PET-OMat-S+D3(BJ) (machine-learned potential) run on tetradymite-type Sb2SeTe2, +1.6% biaxial strain in the (0001) plane finished: volume = 29.6 Å³ per atom [observed: unstrained Sb2SeTe2 (R-3m): volume 30.32 Å³/atom (302 K, diffraction)]
PET-OMAD-S (machine-learned potential) run on MoSi4Ti (space group F222, #22) finished: volume = 13.5 Å³ per atom
rVV10 run on CoPbH3 (space group Cmcm), +1.2% biaxial strain in the (010) plane finished: density of states within about 0.2 eV of the Fermi level = 0.474 states/eV per atom, energy relative to the unstrained cell = 1.462 meV/atom, mean in-plane stress, positive in tension = 1.634 GPa
HSE06 run on ordered CdS0.25Se0.25Te0.5 (space group P3m1, #156), +1% uniaxial strain along [0001] finished: calculated band gap = 0.67 eV